When Ba2OsBiO6 (R-3) (+1.5% uniaxial strain along [1-100]) is calculated with hybrid DFT (HSE06) (remark: not the ground state), the volume is 15 Å³/atom. When Ru2CuAl3 intermetallic (Cmmm, no. 65) is calculated with DFT (r2SCAN), the volume is 13 Å³/atom. We ran optB88-vdW on CaZnGa (P63/mmc) and found that its volume is 21 Å³/atom. We ran hybrid DFT (HSE06) on titanium nickel silicide (TiNiSi4) (R-3m, no. 166) (uniaxial [11-20] strain of -0.75%) and found that its volume is 14 Å³/atom. We ran PET-OMat-S (machine-learned potential) on CdPtNiZn (I-4m2) and found that its volume is 15 Å³/atom. When SnCdAuCuTe4 (I-4, no. 82) is calculated with optB88-vdW, the volume is 33 Å³/atom. When KNaZn2Bi2 intermetallic (P4mm, no. 99) is calculated with hybrid DFT (HSE06), the volume is 30 Å³/atom. When Ag3CuSi2Se6 (P1, no. 1) (pressure: 0.5 GPa) is calculated with hybrid DFT (HSE06), the volume is 24 Å³/atom. We ran AM05 on W4SiC2P (P-6m2) and found that its volume is 12 Å³/atom. We ran hybrid DFT (HSE06) on magnesium germanide (MgGe5) (P-62m, no. 189) and found that its volume is 19 Å³/atom. We ran DFT-PBEsol on scandium cobalt manganese germanide (ScCoMnGe2) (F222, no. 22) and found that its volume is 15 Å³/atom. We ran DFT (r2SCAN) on silver oxide (Ag4O3) (I4_1/amd, no. 141) and found that its volume is 16 Å³/atom. We ran hybrid DFT (HSE06) on ZnAu2SiS2Se2 (C2, no. 5) and found that its volume is 23 Å³/atom. When dimolybdenum carbide (P-3m1, no. 164) is calculated with DFT-PBEsol, the volume is 12 Å³/atom. We ran PET-OMAD-S (machine-learned potential) on La2Ti2O7 (C2/m) (remark: doubtful: it relaxed to a cell whose proportions differ from the given one's by over 8%) and found that its volume is 17 Å³/atom. When La2Ti2O7 (P21) is measured, the volume is 12.65 Å³/atom (diffraction). When NbSe2H (R3m, no. 160) is calculated with rVV10, the volume is 17 Å³/atom.